Computed values

| Crystal | Symmetry | Functional | Remark | Result | experiment |
|---|---|---|---|---|---|
| santarosaite (CuB2O4) | - | PBE+D3 | - | a 11.539 Å; unit cell dimension c 5.652 Å | a = 11.484, c = 5.62 Å (tetragonal) |
| MoF5 | C2/m, no. 12 | DFT (PBE) | it relaxed far from the starting structure | average volume per atom 19.8 Å^3/atom | volume = 14.65 Å³/atom (diffraction) |
| NiO | Fm-3m | PBE+U | - | average volume per atom 9.6 Å^3/atom | volume = 9.12 Å³/atom (diffraction) |
| perovskite BaZrS3 | Pnma | vdW-DF-cx | - | ΔEf -1.97 eV atom⁻¹ | - |
| Ru2TiGe | Fm-3m, no. 225 | r2SCAN-L | - | ΔEf -0.68 eV atom⁻¹ | - |
| Co2Al5 | P63/mmc, no. 194 | revPBE+D3 | - | a 7.536 Å; unit cell dimension c 7.466 Å | a = 7.656, c = 7.593 Å (D8_11) |
| Cr2GaC | P63/mmc, no. 194 | DFT (PBE) | - | spin moment at the Cr site 0.64 Bohr magnetons | - |
| cubic BAs | - | rev-vdW-DF2 | - | elastic constant C33 268 GPa; elastic constant C44 146 GPa; elastic constant C66 146 GPa | C44 = 173 GPa (single crystal, 295 K, picosecond interferometry) |